Computed values

Crystal & Space group & System & experiment & Method & Remark & Result \\
\hline
AlCuNbNi & F-43m, no. 216 & - & - & r²SCAN-L & - & DOS within ~0.2 eV of E_F 0.570 states/eV per atom; average v_F 3.714 10⁵ m/s \\
Au2Cu & I4/mcm, no. 140 & - & - & WC & doubtful & DOS within ~0.2 eV of E_F 0.318 states/eV per atom \\
Ti2PdAg & P4/mmm & - & - & r²SCAN+SOC & doubtful & DOS within ~0.2 eV of E_F 1.192 states/eV per atom \\
platinum diantimonide & Fm-3m, no. 225 & - & - & HSEsol & - & DOS within ~0.2 eV of E_F 0.274 states/eV per atom; average v_F 8.562 10⁵ m/s \\
Ti2NbSi2 & P4/mbm & - & - & MS-PBEl & - & DOS within ~0.2 eV of E_F 0.464 states/eV per atom \\
HfTiAu2 & P4mm & at 10 GPa & - & r²SCAN+SOC & - & DOS within ~0.2 eV of E_F 0.468 states/eV per atom; average v_F 4.590 10⁵ m/s \\
LaCuSn & P63mc & - & - & PBEsol+SOC & - & DOS within ~0.2 eV of E_F 0.215 states/eV per atom \\
GaLi2 & Cmcm, no. 63 & uniaxially strained by -2% along [010] & - & DFT-HSE06 & - & DOS within ~0.2 eV of E_F 0.195 states/eV per atom; ΔE vs. the undeformed cell 0.924 meV atom⁻¹; uniaxial normal stress (compression negative) -1.006 GPa \\
NiTi2 & I4/mcm, no. 140 & - & - & SCAN+rVV10 & - & DOS within ~0.2 eV of E_F 1.370 states/eV per atom \\
VCoGa2 & P4/mmm & - & - & HISS & - & DOS within ~0.2 eV of E_F 0.276 states/eV per atom; average v_F 5.990 10⁵ m/s \\
NiPt & Pm-3m, no. 221 & - & - & HISS & - & DOS within ~0.2 eV of E_F 0.938 states/eV per atom \\
Ti2NbAl3 & P-3m1 & - & - & LDA+SOC & - & DOS within ~0.2 eV of E_F 0.680 states/eV per atom \\
Ge2HfN2Zr3 & P3m1, no. 156 & - & - & r²SCAN+rVV10 & - & DOS within ~0.2 eV of E_F 0.379 states/eV per atom \\
NY2 & P-3m1, no. 164 & - & - & DFT-r2SCAN & - & DOS within ~0.2 eV of E_F 1.051 states/eV per atom; average v_F 2.545 10⁵ m/s; intraband plasma frequency ω_p (isotropic average) 3.161 eV; intraband plasma frequency ω_p (E ∥ ab) 3.380 eV; free-carrier plasma energy in the c direction 2.669 eV; mean ρ_0 × λ over crystal directions 14.91 10⁻¹⁶ Ω m² \\
CaO3Ta & R3c, no. 161 & - & - & DFT-r2SCAN & - & DOS within ~0.2 eV of E_F 0.304 states/eV per atom \\
MoV6 & R-3, no. 148 & +1.5% (0001) biaxial strain & - & DFT-r2SCAN & - & DOS within ~0.2 eV of E_F 1.412 states/eV per atom; ΔE vs. the undeformed cell 3.236 meV atom⁻¹; mean biaxial stress (tension positive) 2.369 GPa \\
CuSn2 & Fm-3m, no. 225 & - & - & LDA+SOC & doubtful & DOS within ~0.2 eV of E_F 0.463 states/eV per atom; average v_F 10.34 10⁵ m/s \\
tungsten hemiboride & I4/mcm, no. 140 & +0.75% (110) biaxial strain & - & WC & - & DOS within ~0.2 eV of E_F 0.579 states/eV per atom \\
Au5Ta & C2/m, no. 12 & under biaxial strain of +3% in the (001) plane, other dimensions fixed & - & r²SCAN+D3(BJ)-ATM & - & DOS within ~0.2 eV of E_F 0.444 states/eV per atom; ΔE vs. the undeformed cell 33.04 meV atom⁻¹; mean biaxial stress (tension positive) 9.169 GPa \\
CuGa2Te4 & P-42m, no. 111 & - & - & DFT (LDA) & - & DOS within ~0.2 eV of E_F 0.498 states/eV per atom \\
γ-molybdenum monocarbide & P-6m2, no. 187 & - & - & r²SCAN+rVV10 & - & DOS within ~0.2 eV of E_F 0.195 states/eV per atom; average v_F 5.879 10⁵ m/s \\
Heusler NbCo2Al & Fm-3m & +1.6% biaxial strain in the (001) plane, other dimensions held & unstrained NbCo2Al (Fm-3m): ordered moment = 0.67 μB (for Co) & DFT-HSE06 & - & DOS within ~0.2 eV of E_F 0.303 states/eV per atom; spin polarization P close to the Fermi level -26.68 %; largest atomic spin magnetic moment 1.520 Bohr magnetons; ΔE vs. the undeformed cell 7.415 meV atom⁻¹; mean biaxial stress (tension positive) 5.166 GPa \\
BaSrZn2In2 & P-3m1 & - & - & r²SCAN+SOC & - & DOS within ~0.2 eV of E_F 0.423 states/eV per atom \\
PdPt3 & I4/mmm & - & - & DFT-PBEsol & - & DOS within ~0.2 eV of E_F 1.815 states/eV per atom; average v_F 3.271 10⁵ m/s; intraband plasma frequency ω_p (isotropic average) 6.954 eV; intraband plasma frequency ω_p (E ∥ ab) 7.237 eV; free-carrier plasma energy in the c direction 6.351 eV; mean ρ_0 × λ over crystal directions 4.413 10⁻¹⁶ Ω m² \\